Within DFT-HSE06, AlPd3 [R-3m, No. 166] is found to have a computed VBM–CBM gap of 0.0 eV.

Mg3Y2Lu [P4/mmm, No. 123] was studied in DFT-HSE06, where its wavenumber of the lowest-lying optical phonon at the Brillouin zone centre (negative if imaginary) equals 75.32 1/cm.

Within DFT-HSE06, In2AsSb [P3m1] is found to have a V/N of 32 Å³ per atom.

Within DFT-r2SCAN, Zr2Sn [P6_3/mmc, No. 194] is found to have a V/N of 22 Å³ per atom.

Within DFT-PBEsol, HfPd3 [Pm-3m, No. 221] is found to have a V/N of 15 Å³ per atom. In the lab, HfPd3 (P63/mmc) shows a volume of 15.57 Å³/atom (diffraction).

tetragonal Cu2HgI4 (uniaxial strain ε = -3% along [001]) was studied in DFT-PBEsol, where its computed minimum vertical band gap equals 0.592 eV. As measured, Cu2HgI4 (I-42m) has a band gap of 1.96 eV (film, optical measurement).

InGa2AlSb4 [P-42m, No. 111] ((001) biaxial strain, ε = -1%) was studied in CAM-B3LYP, where its computed minimum vertical band gap equals 2.945 eV, its strain energy Es equals 1.994 meV/atom and its mean in-plane stress (negative in compression) equals -0.968 GPa.

Within PET-OMAD-S (machine-learned potential), Ca4SbTe2Cl [I4/mmm, No. 139] is found to have a V/N of 30 Å³ per atom.

Within PBEsol+D3, AuGaTe2 [P1, No. 1] is found to have a computed VBM–CBM gap of 0.4 eV.

VS2 [R-3m] (-0.8% biaxial strain in the (0001) plane) was studied in TM, where its total magnetic moment per atom equals 0.2 μB per atom.

Within DFT-r2SCAN, InSb [Cmc21] (remark: doubtful: the gap is so narrow that the bands may be crossed or inverted) is found to have a computed VBM–CBM gap of 0.1 eV. In the lab, InSb (zincblende, F-43m) shows a band gap of 0.18 eV (298 K).

Cd2SeTe [R3m, No. 160] (uniaxial strain ε = +2% along [0001]) was studied in DFT-PBEsol, where its strain energy Es equals 2.105 meV/atom and its σ (uniaxial, tension positive) equals 1.107 GPa.

HfCr2SiC4 [P3m1, No. 156] was studied in WC, where its ΔEf equals 0.2 eV per atom.

zinc-blende AlP was studied in DFT-PBEsol, where its lattice thermal conductivity (κxx + κyy + κzz)/3 at 300 K equals 86.55 W/m-K and its mean κ_lat of the monoisotopic crystal at T = 300 K equals 86.55 W/m-K. In the lab, it shows a thermal conductivity of 0.9 W/(cm K) (300 K).

Within DFT (LDA), GaNbO4 [P2/c, No. 13] (remark: without LO-TO splitting) is found to have a maximum zone-center phonon frequency (no LO-TO splitting) of 831 1/cm.

Sn4STe3 [R-3m, No. 166] (ε = +2% along [11-20], all other strain components zero) was studied in PET-OMAD-S (machine-learned potential), where its strain energy Es equals 2.704 meV/atom and its σ (uniaxial, tension positive) equals 1.450 GPa.

HgScAu2Si2 [Amm2] was studied in DFT-HSE06, where its V/N equals 18 Å³ per atom.

Within DFT-HSE06, KAgZrF6 [P312, No. 149] is found to have a computed minimum vertical band gap of 5.441 eV.

Within HSE06+D3(BJ), 1T-SiTe2 (uniaxial strain ε = +2% along [11-20]) is found to have a wavenumber of the lowest-lying optical phonon at the Brillouin zone centre (negative if imaginary) of 87.88 1/cm.

Mg3Zn2S3Se2 [R3m, No. 160] (under 3 GPa pressure) was studied in DFT-PBEsol, where its computed VBM–CBM gap equals 2.1 eV.

ScIrCoAl [F-43m, No. 216] was studied in DFT-HSE06, where its wavenumber of the lowest-lying optical phonon at the Brillouin zone centre (negative if imaginary) equals 209.3 1/cm.

SrSc2In3 [P4/mmm, No. 123] was studied in PET-MAD-S 1.6 (machine-learned potential), where its bulk modulus K equals 51 GPa.

Rh5InAl4 [P4/mmm, No. 123] was studied in r²SCAN+SOC, where its DOS within ~0.2 eV of EF equals 0.263 states/eV per atom.

Fe6Al3VSi2 [Cmmm, No. 65] was studied in PET-OMat-S (machine-learned potential), where its V/N equals 11 Å³ per atom.

Within TM, BaPtCuZn [R3m] (remark: doubtful) is found to have a Fermi velocity averaged over the Fermi surface of 4.586 10⁵ m/s.

MgTe [R-3m, No. 166] ((0001) biaxial strain, ε = +1%) was studied in r²SCAN+D3(BJ), where its V/N equals 33 Å³ per atom. Measurements on unstrained MgTe (P63mc) find a volume of 33.00 Å³/atom (diffraction).

InB5P6 [R3, No. 146] was studied in DFT-HSE06, where its computed minimum vertical band gap equals 2.308 eV.

Within DFT-PBEsol, RuCuBi2O6 [R3, No. 146] (remark: not the ground state) is found to have an elastic modulus C13 of 41.80 GPa, an elastic modulus C33 of 45.43 GPa, an elastic modulus C44 of 32.67 GPa, a largest atomic spin magnetic moment of 0.646 Bohr magnetons, a Poisson's ratio from the Hill-averaged bulk and shear moduli of 0.339 and an isotropic aggregate VP of 3.524 km s⁻¹.

CoGe2 [I4/mcm, No. 140] was studied in DFT (LDA), where its computed VBM–CBM gap equals 0.0 eV. When CoGe2 (phase not stated) is measured, the band gap is 0 eV (metallic, no gap).

NaAg3ZrSe4 [P-43m, No. 215] was studied in evGW0@r²SCAN, where its computed VBM–CBM gap equals 2.2 eV.

ZrTiFe2 [P4/mmm, No. 123] was studied in DFT-PBEsol, where its DOS within ~0.2 eV of EF equals 0.457 states/eV per atom, its Hill-averaged shear modulus GH equals 74.80 GPa, its VRH-averaged elastic modulus E equals 198.2 GPa, its elastic modulus C11 equals 339.9 GPa, its elastic modulus C12 equals 101.5 GPa and its elastic modulus C13 equals 116.5 GPa.

Sr2CAs2ClBr [Cm, No. 8] was studied in DFT-PBEsol (remark: doubtful), where its mean high-frequency relative permittivity equals 5.970 and its long-wavelength refractive index n∞ averaged over polarisation directions equals 2.443.